Q: What does Hartree-Fock give for the In$_\text{Ge}$ defect in α-cristobalite GeO$_{2}$ (1 out of 8) (remark: doubtful)?
A: The computed maximum gap around the Fermi energy is 9.035 eV.
In the lab, undoped GeO2 (rutile, P42/mnm) shows a band gap of 4.68 eV (10 K, optical absorption).

Q: What does rVV10 give for a 2D slab of TaMnTe$_{2}$ (space group P2$_{1}$/c, no. 14) (1 monolayer)?
A: The average nearest-neighbor distance is 2.544 Å, the vertical distance between the top and bottom atoms is 4.686 Å, the unit-cell parameter a is 6.269 Å and the b is 7.984 Å.

Task: estimate the HSE06 result for rock-salt InP.
Answer: density of states N(E) averaged over approximately E$_{F}$ ± 0.4 eV 0.414 states/eV per atom

Task: estimate the HSE06+D3(BJ) result for Nb2MoS5Se (space group Cm).
Answer: V/N 17.7 A^3/atom

Q: What does HSE06 give for the MgCd$_{2}$S$_{3}$(10$\bar{1}$0) surface (space group P$\bar{3}$m1, no. 164) (9.8 Å slab)?
A: The surface energy σ is 0.91 J/m2.

Task: estimate the PBEsol result for a neutral Nb-on-Zr antisite in ZrTi3NbN5 (space group R3m) (40-atom cell, from the pure elements) (remark: doubtful: the cell isn't fully relaxed).
Answer: E$_{f}$ 1.18 eV

Q: What does r²SCAN give for a thin (0001)-oriented layer of Rh$_{2}$Pd$_{3}$ (approx. thickness: 11 Å, orientation: {111} (parent cubic basis), substitution: Co for outermost Rh)?
A: The density of states N(E) averaged over approximately E$_{F}$ ± 0.2 eV is 1.056 states/eV per atom, the spin polarization near E$_{F}$ is -69.35 % and the maximum atom-resolved spin moment is 2.218 μB.

Q: What does r²SCAN give for the MoIr$_{2}$Al(110) surface (space group P4/mmm, no. 123) (8.0 Å slab)?
A: The average nearest-neighbor distance is 2.547 Å, the slab thickness d between the centres of the outermost atoms is 6.476 Å and the shortest interatomic distance is 2.466 Å.

Task: estimate the BEEF-vdW result for the (100) surface of YbRu2Si2 (space group I4/mmm) (6.2 Å film) (remark: doubtful: it includes the strain energy of another functional's geometry).
Answer: surface energy σ 2.01 J/m2

Task: estimate the PBEsol result for the AmI$_{2}$(001) surface (space group P2$_{1}$/c, no. 14) (15.2 Å slab).
Answer: IP 3.56 eV

Task: estimate the r²SCAN result for Mg4Rh2Ag3 (space group P-3m1).
Answer: V/N 16.2 A^3/atom

Task: estimate the HSE06 result for Rh substituting for Zn in ZnTe (space group F-43m) (1 in 16) (remark: doubtful: it includes the strain energy of another functional's geometry).
Answer: substitution energy 1.61 eV

Task: estimate the M06-SX result for Sn$_{3}$Ge$_{3}$STe$_{5}$ (space group P1, no. 1).
Answer: computed maximum gap around the Fermi energy 0.429 eV and computed E$_{LUMO}$ − E$_{HOMO}$ 0.429 eV

Task: estimate the HSEsol result for Ti$_{3}$W$_{3}$Al$_{2}$ (space group R32, no. 155).
Answer: computed energy band gap 0.00 eV

Task: estimate the r²SCAN result for the Sb$_\text{Hf}$ defect in tetragonal SrHfO$_{3}$ (space group I4/mcm, no. 140) (1 out of 6) (remark: doubtful: the moment doesn't fit the electron count, so bands are partly filled on this k-mesh).
Answer: total spin moment per cell 0.750 μB and maximum atom-resolved spin moment 0.170 μB

Task: estimate the PBEsol result for the Cu$_\text{Fe}$ defect in Na$_{6}$FeS$_{4}$ (space group P6$_{3}$mc, no. 186) (1 out of 4).
Answer: density of states N(E) averaged over approximately E$_{F}$ ± 0.4 eV 0.259 states/eV per atom, spin polarization near E$_{F}$ -87.87 %, total spin moment per cell 13 μB and maximum atom-resolved spin moment 3.266 μB